DFT results

Formula	Symmetry	System	Theory	Remark	Volume [Å³/atom]	experiment
zincblende SiGe	F-43m	biaxial ε∥ = +1.5%, (001) plane	GGA-PBEsol	-	21.6	-
AuNiPdSn	P3m1	biaxial ε∥ = -1.2%, (11-20) plane	PET-MAD-S 1.6 (machine-learned potential)	-	18.1	-
Pb2NbSnO6	P4/mmm	-	DFT-LDA	-	13.4	-
Lu2CoO4	Pnma	-	PBE+U	-	13.9	-
In2AlP3	P3m1	-	GGA-PBE	-	24.5	-
rocksalt argentous fluoride	-	-	RPBE	-	17.2	volume 14.89 Å³/atom (diffraction)
In7P5As2	R3m	-	PBE+D3(BJ)	-	26.6	-
SnGe3O8	Cmmm	-	GGA-PBEsol	-	10.1	-
RuSi2	Fm-3m	-	GGA-PBE	-	15.3	-
Zr11VO24	Pmm2	biaxial ε∥ = +3%, (001) plane	CHGNet 0.3.0+D3(BJ) (machine-learned potential)	-	11.8	-
HfZrN	Pmn21	-	GGA-PBEsol	-	15.4	-
rocksalt chromium(III) nitride	-	-	GGA-PBEsol	not the ground state	8.4	volume 8.92 Å³/atom (diffraction)
Cu2InAlO4	C2/m	-	SevenNet-0+D3(BJ) (machine-learned potential)	-	12.0	-
GaAl4P4As	R3m	at 2 GPa	r²SCAN	-	20.5	-
ZnSnO2	P4mm	-	rev-vdW-DF2	-	17.3	-
Li2Sn2C3	R3m	at 4 GPa	PET-OMat-S (machine-learned potential)	-	13.7	-
Li2ClBr	P3m1	+1% biaxial strain in the (0001) plane	GGA-PBEsol	-	22.5	-
Cu2InGaO4	P-3m1	-	WC	-	12.5	-
CsCl-type thallium monobromide	-	-	GGA-PBEsol	-	30.0	volume 31.52 Å³/atom (diffraction)
Cd2ZnTe3	Cm	-	Stillinger-Weber (force field)	-	32.0	-
V2NPO	P2/m	-	GGA-PBEsol	-	14.5	-
In2AlN3	Imm2	-	PET-OMat-S (machine-learned potential)	-	14.0	-
tetrachlorotitanium	P2/c	biaxial ε∥ = -2.4%, (001) plane	PBE+D3(BJ)	-	24.3	unstrained TiCl4 (P21/c): volume 29.62 Å³/atom (150 K, diffraction)
MnFe	P-6m2	-	GGA-PBEsol	-	10.0	-
strontium pernitride	I4/mmm	-	PBEsol+D3(BJ)	-	14.4	-
In2AlAs2Sb	I-4m2	-	r²SCAN	-	28.5	-
HfTi3N4	C2/m	biaxial ε∥ = +2.4%, (100) plane	SevenNet-0 (machine-learned potential)	-	10.4	-
Ti2SiN4	I-42d	-	PET-OMAD-S+D3(BJ) (machine-learned potential)	-	10.4	-
2H-molybdenum(IV) telluride	P63/mmc	uniaxial strain ε = +1.2% along [1-100]	r²SCAN+rVV10	-	25.9	unstrained MoTe2 (P63/mmc): volume 24.96 Å³/atom (diffraction)
Fe2Pt3Pd3	P4mm	biaxial ε∥ = -1.5%, (001) plane	GGA-PBE	-	14.6	-
Si4C3Ge	Amm2	-	rev-vdW-DF2	-	12.8	-
TiGeSi	P2	at 12 GPa	PET-OMat-S (machine-learned potential)	-	13.9	-